First-principles data

ordered In₀.₅Ga₀.₅P (Cm) was studied in PBEsol, where its shortest distance from Ga to its first shell of neighbours equals 2.335 Å and its longest distance from Ga to its first shell of neighbours equals 2.389 Å.

ordered W₀.₅Mo₀.₅N (P3m1) was studied in PBE, where its lattice constant a equals 2.939 Å, its lattice constant c equals 6.356 Å, its density equals 10.75 g/cm³, its mean distance to the nearest neighbour equals 1.994 Å, its shortest distance from W to its first shell of neighbours equals 1.986 Å and its longest distance from W to its first shell of neighbours equals 2.079 Å.

Within PBE, ordered Ge₀.₁₂₅Si₀.₈₇₅ (Cmm2) (pressurized to 4.5 GPa) is found to have a lowest optical phonon at the zone centre (negative if imaginary) of 97.40 cm⁻¹.

Within PBEsol, Cu3Au-type ScPt₃ is found to have a volume of 15.4 Å³/atom. Measurements on it find a volume of 15.50 Å³/atom (diffraction).

ordered Cd₀.₅Mg₀.₅Te (R3m) was studied in PET-OMat-S (machine-learned potential), where its energy of formation equals -0.67 eV/atom.

Within SevenNet-l3i5+D3(BJ) (machine-learned potential), Ba3HfTi2O9 (P4mm) (-1.2% biaxial strain in the (001) plane) is found to have a volume of 13.4 Å³/atom.

Ta₃W₂C₅ (R3̄m) (pressurized to 2 GPa) was studied in WC, where its calculated band gap equals 0.00 eV.

ordered W₀.₅Mo₀.₅O₃ (Imma) was studied in MACE-MPA-0 (machine-learned potential) (remark: without LO-TO splitting), where its top optical phonon equals 986 cm-1.

ordered Ge₁.₅Si₀.₅C (P3m1) (pressurized to 2 GPa) was studied in LDA, where its volume equals 14.1 Å³/atom.

LuNbO4 (P21) was studied in PBEsol (remark: doubtful), where its hole mass (harmonic mean over directions) equals 2.174 m_e.

Zr₄GeSb₇ (Pm) ((001) in-plane biaxial strain of +1.6%, no out-of-plane cell relaxation) was studied in LDA, where its calculated band gap equals 0.00 eV.

In₅Al₂GaTe₈ (C2) was studied in PET-OMat-S (machine-learned potential), where its energy of formation equals -0.34 eV/atom.

K2CdH2Br2 (P4/mmm) was studied in PBE+D3, where its hole mass (harmonic mean over directions) equals 0.501 m_e.

1T-PtSe2 (P-3m1) (-3% biaxial strain in the (0001) plane) was studied in optB88-vdW (remark: doubtful: it relaxed to a cell whose proportions differ from the given one's by over 8%), where its volume equals 22.3 Å³/atom. Measurements on unstrained PtSe2 (P-3m1) find a volume of 20.18 Å³/atom (diffraction).

Within PBE, RuCrN2 (P3m1) (on the lattice of RuWN2) (remark: doubtful) is found to have a mean Fermi velocity of 2.038 10⁵ m/s.

TiMoPt3Co3 (P-4m2) was studied in MACE-MPA-0 (machine-learned potential), where its energy of formation equals -0.32 eV/atom.